{"formula": "CdSn3S3Te", "sg": "Pmm2", "xc": "PBE", "remark": "doubtful", "density of states within about 0.2 eV of the Fermi energy [states/eV per atom]": 0.091}
{"formula": "Ni2Ge", "sg": "P63/mmc", "case": "at 20 GPa", "xc": "LDA", "density of states within about 0.2 eV of the Fermi energy [states/eV per atom]": 0.566}
{"formula": "trigonal TaWN2", "sg": "P3m1, #156", "case": "+2% uniaxial strain along [0001]", "xc": "r2SCAN", "density of states within about 0.2 eV of the Fermi energy [states/eV per atom]": 0.781, "average Fermi velocity [10⁵ m/s]": 2.552, "strain energy per atom [meV per atom]": 5.048, "uniaxial stress σ (positive in tension) [GPa]": 6.409}
{"formula": "Ag3Sn", "sg": "Pm-3m", "xc": "WC", "density of states within about 0.2 eV of the Fermi energy [states/eV per atom]": 0.294, "average Fermi velocity [10⁵ m/s]": 11.81, "Hill shear modulus [GPa]": 26.85, "Hill Young's modulus EH [GPa]": 74.05, "second-order elastic constant C11 [GPa]": 124.3, "second-order elastic constant C12 [GPa]": 90.57, "measured": "Ag3Sn (Pmmn): Young's modulus 78.9 GPa (nanoindentation)"}
{"formula": "TaS2", "case": "2D slab", "xc": "PBEsol", "density of states within about 0.2 eV of the Fermi energy [states/eV per atom]": 0.723}
{"formula": "rhombohedral PbSiSb2", "sg": "R3m, #160", "case": "at 2 GPa", "xc": "rev-vdW-DF2", "remark": "doubtful: the k-mesh, or the interpolation on it, may be too coarse", "density of states within about 0.2 eV of the Fermi energy [states/eV per atom]": 0.386}
{"formula": "rhombohedral InGaNSb", "sg": "R3m, #160", "case": "-0.8% uniaxial strain along [0001]", "xc": "r2SCAN", "density of states within about 0.2 eV of the Fermi energy [states/eV per atom]": 0.182}
{"formula": "BiTe3", "sg": "R3m", "xc": "PBEsol", "density of states within about 0.2 eV of the Fermi energy [states/eV per atom]": 0.685, "average Fermi velocity [10⁵ m/s]": 7.170}
{"formula": "tetragonal Ti2Nb2Co5Ni", "sg": "P4/mmm, #123", "case": "+1.5% uniaxial strain along [110], other dimensions held", "xc": "PBE", "density of states within about 0.2 eV of the Fermi energy [states/eV per atom]": 1.085, "spin polarization ratio near the Fermi energy [%]": 14.97, "highest spin moment of any atom [Bohr magnetons]": 1.155, "strain energy per atom [meV per atom]": 2.247, "uniaxial stress σ (positive in tension) [GPa]": 4.105}
{"formula": "orthorhombic Ni3Cu3Sn2", "sg": "Pmm2, #25", "case": "-1.2% biaxial strain in the (001) plane", "xc": "PBE", "density of states within about 0.2 eV of the Fermi energy [states/eV per atom]": 0.506}
{"formula": "1T-PtSe2", "sg": "P-3m1", "case": "at 3 GPa", "xc": "vdW-DF-cx", "density of states within about 0.2 eV of the Fermi energy [states/eV per atom]": 0.256}
{"formula": "NbRuMo2", "sg": "Fm-3m", "xc": "PBEsol", "density of states within about 0.2 eV of the Fermi energy [states/eV per atom]": 1.177}